Computed values

| Crystal | Symmetry | System | Functional | Remark | Result | experiment |
|---|---|---|---|---|---|---|
| LaNiGeN | P4/nmm, tetragonal | - | PET-OMat-S (machine-learned potential) | - | elastic stiffness coefficient c44 71.89 GPa; ν_VRH 0.307; aggregate compressional wave velocity VP 5.195 km/s; transverse wave speed cT in a polycrystalline solid 2.744 km/s; θD from elastic constants 360.8 K | - |
| Al₆N₅Sb | R3, rhombohedral | - | PET-OMAD-S (machine-learned potential) | - | elastic stiffness coefficient c44 61.94 GPa; ν_VRH 0.279; aggregate compressional wave velocity VP 7.949 km/s; transverse wave speed cT in a polycrystalline solid 4.402 km/s; θD from elastic constants 625.8 K | - |
| Sc₅Ag₄Al | P4/mmm, tetragonal | - | PBEsol | - | elastic stiffness coefficient c44 55.87 GPa; ν_VRH 0.319; aggregate compressional wave velocity VP 4.862 km/s; transverse wave speed cT in a polycrystalline solid 2.508 km/s; θD from elastic constants 311.7 K | - |
| In₃Al₃P₂As₄ | P3m1, trigonal | - | SevenNet-l3i5 (machine-learned potential) | - | elastic stiffness coefficient c44 24.71 GPa; ν_VRH 0.286; Vickers hardness predicted by an empirical model 4.407 GPa; aggregate compressional wave velocity VP 4.772 km/s; transverse wave speed cT in a polycrystalline solid 2.613 km/s; θD from elastic constants 294.8 K | - |
| Sc5Pt4Zn | P4/mmm | - | MACE-MPA-0 (machine-learned potential) | - | elastic stiffness coefficient c44 55.63 GPa; ν_VRH 0.337; aggregate compressional wave velocity VP 4.174 km/s; transverse wave speed cT in a polycrystalline solid 2.070 km/s; θD from elastic constants 263.9 K | - |
| Nb₃TiB₂Sn₂ | P3m1, trigonal | - | PET-OMAD-S (machine-learned potential) | - | elastic stiffness coefficient c44 99.39 GPa; ν_VRH 0.263; aggregate compressional wave velocity VP 5.587 km/s; transverse wave speed cT in a polycrystalline solid 3.171 km/s; θD from elastic constants 416.3 K | - |
| Zr3MnAl3Si2 | P-62m | - | SevenNet-l3i5 (machine-learned potential) | - | elastic stiffness coefficient c44 69.21 GPa; ν_VRH 0.323; aggregate compressional wave velocity VP 6.071 km/s; transverse wave speed cT in a polycrystalline solid 3.108 km/s; θD from elastic constants 404.2 K | - |
| Mg5AgIn | P4/mmm | - | MACE-MPA-0 (machine-learned potential) | - | elastic stiffness coefficient c44 26.31 GPa; ν_VRH 0.293; aggregate compressional wave velocity VP 4.144 km/s; transverse wave speed cT in a polycrystalline solid 2.243 km/s; θD from elastic constants 263.4 K | - |
| Ru3Ge | Pm-3m | - | HSE06 | - | elastic stiffness coefficient c44 56.30 GPa; maximum local spin moment 1.337 Bohr magnetons; ν_VRH 0.426; aggregate compressional wave velocity VP 5.099 km/s; transverse wave speed cT in a polycrystalline solid 1.830 km/s; θD from elastic constants 256.2 K | - |
| NbMoAl6 | P4/mmm | - | MACE-MPA-0 (machine-learned potential) | - | elastic stiffness coefficient c44 122.3 GPa; ν_VRH 0.234; aggregate compressional wave velocity VP 7.793 km/s; transverse wave speed cT in a polycrystalline solid 4.589 km/s; θD from elastic constants 613.8 K | - |
| AuAlTe₂ | I4̄2d, tetragonal | - | optPBE-vdW | - | elastic stiffness coefficient c44 23.44 GPa; ν_VRH 0.338; aggregate compressional wave velocity VP 3.334 km/s; transverse wave speed cT in a polycrystalline solid 1.650 km/s; θD from elastic constants 175.0 K | - |
| Ba2PbS3 | P-3m1 | - | PET-OMAD-S (machine-learned potential) | - | elastic stiffness coefficient c44 36.03 GPa; ν_VRH 0.285; aggregate compressional wave velocity VP 3.845 km/s; transverse wave speed cT in a polycrystalline solid 2.109 km/s; θD from elastic constants 225.6 K | - |
| ordered Sn₀.₂Si₀.₈ | I4₁/amd, tetragonal | - | PET-MAD-S 1.6 (machine-learned potential) | - | elastic stiffness coefficient c44 53.37 GPa; ν_VRH 0.260; Vickers hardness predicted by an empirical model 6.492 GPa; aggregate compressional wave velocity VP 6.271 km/s; transverse wave speed cT in a polycrystalline solid 3.574 km/s; θD from elastic constants 417.1 K | - |
| khatyrkite (Al₂Cu) | - | - | EAM (force field) | - | elastic stiffness coefficient c44 60.08 GPa; ν_VRH 0.319; aggregate compressional wave velocity VP 6.863 km/s; transverse wave speed cT in a polycrystalline solid 3.540 km/s; θD from elastic constants 481.5 K | Poisson's ratio 0.34 (4.2 K, ultrasonic pulse-echo), Debye temperature 402 K (single crystal, from elastic constants, pulse-echo-overlap elastic constants at 4.2 K) |
| 3R-niobium(IV) sulfide | - | - | GFN1-xTB (tight binding) | doubtful: it relaxed to a cell whose proportions differ from the given one's by over 8% | elastic stiffness coefficient c44 -18.64 GPa | - |
| TaMoW₂Co₈ | P3m1, trigonal | - | PET-OMat-S (machine-learned potential) | - | elastic stiffness coefficient c44 86.03 GPa; ν_VRH 0.294; aggregate compressional wave velocity VP 5.345 km/s; transverse wave speed cT in a polycrystalline solid 2.889 km/s; θD from elastic constants 417.3 K | - |
| Zn2GePbP4 | I-4 | - | SevenNet-0 (machine-learned potential) | - | elastic stiffness coefficient c44 22.57 GPa; ν_VRH 0.358; aggregate compressional wave velocity VP 4.031 km/s; transverse wave speed cT in a polycrystalline solid 1.893 km/s; θD from elastic constants 223.3 K | - |
| Y₂Al₃BN₆ | R3, rhombohedral | - | PET-OMat-S (machine-learned potential) | - | elastic stiffness coefficient c44 25.96 GPa; ν_VRH 0.350; aggregate compressional wave velocity VP 7.009 km/s; transverse wave speed cT in a polycrystalline solid 3.364 km/s; θD from elastic constants 480.2 K | - |
| discandium carbide | P3̄m1, trigonal | - | PBEsol | - | elastic stiffness coefficient c44 -3.91 GPa | - |
| TiZnSn | P63/mmc | on the lattice of TiZnAl | MACE-MPA-0 (machine-learned potential) | - | elastic stiffness coefficient c44 119.9 GPa; ν_VRH 0.304; aggregate compressional wave velocity VP 6.021 km/s; transverse wave speed cT in a polycrystalline solid 3.194 km/s; θD from elastic constants 428.2 K | - |
| ScCuS2 | R-3m | - | r2SCAN | - | elastic stiffness coefficient c44 0.71 GPa | - |
| PtPd₅ | P6̄2m, hexagonal | - | MACE-MPA-0 (machine-learned potential) | - | elastic stiffness coefficient c44 40.24 GPa; ν_VRH 0.364; aggregate compressional wave velocity VP 4.135 km/s; transverse wave speed cT in a polycrystalline solid 1.914 km/s; θD from elastic constants 257.0 K | - |
| LaRhNiSnSb | P4/nmm, tetragonal | - | PET-OMat-S (machine-learned potential) | - | elastic stiffness coefficient c44 54.82 GPa; ν_VRH 0.322; aggregate compressional wave velocity VP 4.300 km/s; transverse wave speed cT in a polycrystalline solid 2.203 km/s; θD from elastic constants 266.6 K | - |
| Ti₄InN₃ | P6₃/mmc, hexagonal | - | r2SCAN | - | elastic stiffness coefficient c44 139.4 GPa; ν_VRH 0.216; aggregate compressional wave velocity VP 8.001 km/s; transverse wave speed cT in a polycrystalline solid 4.817 km/s; θD from elastic constants 695.5 K | - |